With HSE06@PBE, we obtain for 1T-SnSSe a theoretical band gap of 1.58 eV. In the lab, SnSSe (alloy, P-3m1) shows a band gap of 1.59 eV (nanostructure, diffuse reflectance).
With PBEsol+D3(BJ), we obtain for a phosphorus atom occupying a nitrogen lattice site (next to 4 Ga) in ordered In0.2Ga0.8N [I-4, #82] (1 in 15) a theoretical widest gap near the Fermi level of 0.947 eV and a theoretical gap between filled and empty levels of 0.947 eV. When In0.2Ga0.8N (alloy, P63mc) is measured, the band gap is 2.4 eV (film, 298 K, n-type, corrected for Fermi energy using interpolated electron mass, resonant Raman scattering).
With revPBE+D3(BJ), we obtain for the wurtzite GaAs(10-10) surface (10.3 Å film) (remark: doubtful: it includes the strain energy of another functional's geometry) a surface energy of 0.85 J/m2. Experimentally, GaAs (F-43m) has a surface energy of 0.76 J/m² ((110) face, fracture surface energy).
With SCAN, we obtain for a niobium atom occupying a hafnium lattice site in HfWCN [P3m1, #156] (1 in 9) a density of states within about 0.4 eV of the Fermi level of 0.341 states/eV per atom.